Calculated properties

Within MACE-MPA-0 (machine-learned potential), ScSbSeTe$_{2}$ (space group R3m) (remark: doubtful: it includes the strain energy of another functional's geometry) is found to have a ΔE$_{f}$ of -0.8 eV/atom.
The (010) surface of InGaAlSb3 (space group Cm) (6.6 Å film) was studied in r2SCAN (remark: doubtful: it includes the strain energy of another functional's geometry), where its surface energy per unit area equals 0.5 J/m2.
A (100) slab of silver copper sulfide (space group Cmcm) (film 7.8 angstroms in thickness) was studied in PBE, where its E$_{vac}$ − E$_{VBM}$ equals 5.5 eV.
Within LDA, a two-dimensional crystal of indium monoselenide (space group R3m) (2-layer) is found to have an E$_{vac}$ − E$_{VBM}$ of 5.7 eV.
Within PBEsol, Mn$_{Rh}$ in 3R-RhCuO$_{2}$ (substituted fraction x = 1/7) is found to have a largest on-site spin moment of 3.598 μB.
The (0001) surface of β-Ge3N4 (space group P63/m) (7.7 Å film) was studied in SCAN, where its electron affinity (EA) equals 5.1 eV.
A (001) slab of TiGeSi (space group C2/c) (film 6.5 angstroms in thickness) was studied in revPBE, where its electronic DOS in a window of about ±0.2 eV centered on the Fermi energy equals 0.941 states/eV per atom.
Within HSE06@PBE, wurtzite aluminium phosphide (space group P6$_{3}$mc) is found to have a theoretical bandgap energy of 2.7 eV. In experiments on AlP (F-43m), the band gap is 2.43 eV.
Within PBEsol, W$_{Nb}$ in NbVO$_{4}$ (space group I4$_{1}$md) (doped with 25% tungsten) is found to have an electronic DOS in a window of about ±0.4 eV centered on the Fermi energy of 0.438 states/eV per atom, a DOS spin polarization near E$_{F}$ of 50.97 %, a net spin magnetisation per cell of 8.643 μB and a largest on-site spin moment of 1.349 μB.
Within PBEsol, a (0001) slab of alpha-quartz germanium oxide (film 9.5 angstroms in thickness) is found to have an E$_{vac}$ − E$_{VBM}$ of 8.2 eV.
Sn$_{3}$Ge$_{5}$S$_{3}$Se$_{5}$ (space group Pm) was studied in LDA, where its conduction-band effective mass equals 0.32 m_0.
A (10$\bar{1}$0) slab of CuRu (space group R$\bar{3}$m) (film 6.0 angstroms in thickness) was studied in PET-OMAD-S (machine-learned potential), where its surface energy per unit area equals 2.4 J/m2.
Within r²SCAN+D3(BJ), Al5GaAs4Sb2 (space group Cm) (remark: doubtful: it includes the strain energy of another functional's geometry) is found to have an energy of mixing ΔE$_{mix}$ (reference states: Al$_{3}$As$_{2}$Sb and Ga$_{3}$As$_{2}$Sb, both in space group Imm2) of -3.167 meV atom⁻¹.
Rh$_{Co}$ in Al$_{4}$Ni$_{3}$Co (space group P4/mmm) (substituted fraction x = 1/4) was studied in PBEsol, where its electronic DOS in a window of about ±0.4 eV centered on the Fermi energy equals 0.466 states/eV per atom, its DOS spin polarization near E$_{F}$ equals 1.28 % and its largest on-site spin moment equals 0.204 μB.
Al$_{2}$CuNiPt (space group P3m1) was studied in SevenNet-0 (machine-learned potential), where its frequency of the lowest Γ-point optical mode (negative values denote imaginary frequencies) equals 83.75 cm⁻¹.
Within PET-OMAD-S (machine-learned potential), a (001) slab of palladium monosilicide (space group Pmmn) (film 10.0 angstroms in thickness) is found to have a surface energy per unit area of 1.2 J/m2.
Within PBEsol, Ag substituting for Cu in BaLaCuBO5 (space group P4bm) (1 in 4) is found to have a unit-cell parameter a of 5.579 Å, a lattice constant c of 7.533 Å, an avg. dopant–NN distance (4 neighbors) of 2.095 Å and a relative variation of the volume per atom of 2.270 %.
Within PBE+D3(BJ), Ni2STe (space group R3m) is found to have a ΔE$_{f}$ of -0.2 eV/atom.
Within PBE, NbTaC$_{2}$ (space group P$\bar{6}$m2) is found to have an electronic DOS in a window of about ±0.4 eV centered on the Fermi energy of 0.381 states/eV per atom.
Fe$_{Pt}$ (site 4 of 4) in Pt$_{4}$S$_{3}$Se$_{5}$ (space group P3m1) (substituted fraction x = 1/12) was studied in r²SCAN+rVV10, where its electronic DOS in a window of about ±0.4 eV centered on the Fermi energy equals 0.186 states/eV per atom, its DOS spin polarization near E$_{F}$ equals -16.60 %, its net spin magnetisation per cell equals 1.093 μB and its largest on-site spin moment equals 1.222 μB.
A neutral Te vacancy (next to 3 Ge and 3 Sc) in Ge2Sc2Te5 (space group P-3m1) (36-atom cell, from the pure elements) was studied in vdW-DF-C09 (remark: doubtful: it includes the strain energy of another functional's geometry), where its energy of formation equals 2.7 eV.
Within r2SCAN, a (010) slab of ZrHfSi$_{2}$ (space group Pmc2$_{1}$) (film 10.5 angstroms in thickness) is found to have an E$_{vac}$ − E$_{F}$ of 3.9 eV.
A (110) slab of CuHf (space group Pm$\bar{3}$m) (film 6.8 angstroms in thickness) was studied in PBE, where its E$_{vac}$ − E$_{F}$ equals 4.0 eV.
Within WC, a (111) slab of L12 PtFe$_{3}$ (space group Pm$\bar{3}$m) (film 8.5 angstroms in thickness) is found to have a DOS spin polarization near E$_{F}$ of -49.76 % and a largest on-site spin moment of 2.698 μB.
Nb$_{4}$LiNaO$_{10}$ (space group C2/m) was studied in PBEsol, where its theoretical bandgap energy equals 0.0 eV.
Within PBEsol, Va$_{N}$[0] (site 5 of 8) in V$_{3}$Ga$_{3}$N$_{8}$ (space group Pm) (28-atom cell, chemical potentials of the pure elements) is found to have an energy of formation of 2.2 eV.
Vac$_{Hg}$[0] (site 1 of 2) in Hg$_{2}$CdSe$_{3}$ (space group P3m1) (24-atom supercell) was studied in revPBE (remark: doubtful), where its net spin magnetisation per cell equals 0.033 μB.
The (110) surface of NbCo2Al (space group P4/mmm) (7.8 Å film) was studied in LDA (remark: doubtful: it includes the strain energy of another functional's geometry), where its surface energy per unit area equals 2.9 J/m2.
A neutral Ge vacancy in Si5C4Ge (space group I-4) (40-atom cell, from the pure elements) was studied in r2SCAN, where its energy of formation equals 2.6 eV.
N$_{i}$[0] in B1 gallium(III) nitride (supercell of 32 atoms, under gallium-rich conditions) was studied in PBE, where its energy of formation equals 3.2 eV.
Within PET-OMat-S (machine-learned potential), Sn substituting for Al (site 1 of 2) in NbNiAl2 (space group I-4m2) (1 in 18) is found to have a substitutional energy of 0.9 eV.
rock salt zirconium mononitride was studied in PET-MAD-S 1.6 (machine-learned potential), where its Hill shear modulus equals 132.2 GPa, its Hill Young's modulus E$_{H}$ equals 327.6 GPa, its elastic stiffness constant C$_{11}$ equals 477.9 GPa, its elastic stiffness constant C$_{12}$ equals 75.13 GPa, its elastic stiffness constant C$_{44}$ equals 99.06 GPa and its Hill-averaged Poisson ratio equals 0.239. In experiments on it, the shear modulus is 157 GPa (cubic rocksalt), the Young's modulus is 510 GPa (fcc), the C11 is 471 GPa (rock salt), the C12 is 88 GPa (295 K, neutron scattering), the C44 is 138 GPa (rock salt) and the Poisson's ratio is 0.25.